Computed values

[GGA-PBEsol] SrH2 [#225], substitutional Sc on the Sr site, 1 in 16: unit-cell parameter a = 5.712 Å, average distance from the impurity site to the 8 nearest atoms = 2.158 Å, atomic volume change ΔΩ/Ω0 = -4.140 %
[r2SCAN meta-GGA] Y2C2IBr, freestanding sheet: electron work function = 4.4 eV
[MACE-MPA-0 (machine-learned potential)] Sr2CuO3 [#71], (010) slab, 4.0 Å film: surface energy per unit area = 0.9 J/m2
[r2SCAN meta-GGA] PdPtGeSi [Pmn21] (remark: doubtful: it includes the strain energy of another functional's geometry): formation energy per atom = -0.5 eV per atom
[rev-vdW-DF2] Sn5Sb [#8], (010) slab, 9.1 Å film (remark: doubtful: it includes the strain energy of another functional's geometry): surface energy per unit area = 0.5 J/m2
[GGA-PBE] NaCd3 [#225]: DOS within ~0.4 eV of EF = 0.310 states/eV per atom
[PBEsol+D3(BJ)] Ag2GeS3 [#36], (100) slab, 11.7 Å film (remark: doubtful: it includes the strain energy of another functional's geometry): surface energy per unit area = 0.4 J/m2
[PBE+D3(BJ)] MoWSe4 [#187]: computed largest eigenvalue gap in the neighborhood of the Fermi level = 0.772 eV, computed E_gap (HOMO-LUMO) = 0.772 eV; vs experiment: Mo0.5W0.5Se2 (monolayer, P63/mmc): optical gap = 1.57 eV (monolayer, 300 K, photoluminescence)
[r2SCAN meta-GGA] GaAl3As3Bi [#160], (11-20) slab, 8.3 Å film: VBM depth below vacuum = 5.0 eV
[GGA-PBEsol] perovskite KNiF3: unit-cell parameter a = 3.976 Å; vs experiment: a = 4.012 Å
[DFT-LDA] VCoSi [#216]: computed Eg^dir = 0.991 eV
[revPBE+D3(BJ)] zinc-blende AlAs [#216], (110) slab, 12.0 Å film: VBM depth below vacuum = 5.3 eV; vs experiment: AlAs (F-43m): ionisation energy = 6 eV
[GGA-PBEsol] PbCdS2 [#166], (10-10) slab, 3.5 Å film: CBM depth below vacuum = 3.8 eV
[SevenNet-l3i5 (machine-learned potential)] Mg2PbO4 [#227]: longitudinal sound speed in the polycrystalline material = 5.253 km/s, isotropic aggregate VS = 2.724 km/s, θD^el = 391.6 K
[GGA-PBE] SrAl4 [I4/mmm]: DOS within ~0.2 eV of EF = 0.248 states/eV per atom
[rev-vdW-DF2] BP [#194], freestanding sheet, 3 layers: cleavage energy = 0.4 J/m2